Simulation summary

Sr₄CuO₅ in Immm, #71 by HSE06 hybrid DFT -> calculated energy band gap 2.97 eV
YMgTiN3 in Pnma by r2SCAN meta-GGA -> calculated energy band gap 2.06 eV
CrNiC in Pmm2, #25 by r2SCAN meta-GGA -> calculated energy band gap 0.00 eV
NaLi₅S₃ in Imm2, #44 by HSE06 hybrid DFT -> calculated energy band gap 4.43 eV
CrSn₃P₄ in C2/m, #12 by r²SCAN+rVV10 -> calculated energy band gap 0.00 eV
KZnP in P6₃/mmc, #194 by HSE06 hybrid DFT -> calculated energy band gap 1.77 eV
AgCuAl2S4 in I-4 by HSE06 hybrid DFT -> calculated energy band gap 3.04 eV
NaSrSb in P6̄2m, #189 by G0W0 with spin-orbit coupling -> calculated energy band gap 1.87 eV
copper(I) vanadate in I4̄2m, #121 by DD-r²SCANH with spin-orbit coupling -> calculated energy band gap 1.30 eV [experiment: optical gap = 1.17 eV (roughly, at an unstated temperature, by diffuse reflectance, on a powder)]
LiVF₃ in P6₃22, #182 by HSE06 hybrid DFT -> calculated energy band gap 4.81 eV
CaCr₆Sn in I4/mmm, #139 by r2SCAN meta-GGA -> calculated energy band gap 0.00 eV
ThAu₂P₂ in P3̄m1, #164 by HSE06 hybrid DFT -> calculated energy band gap 0.46 eV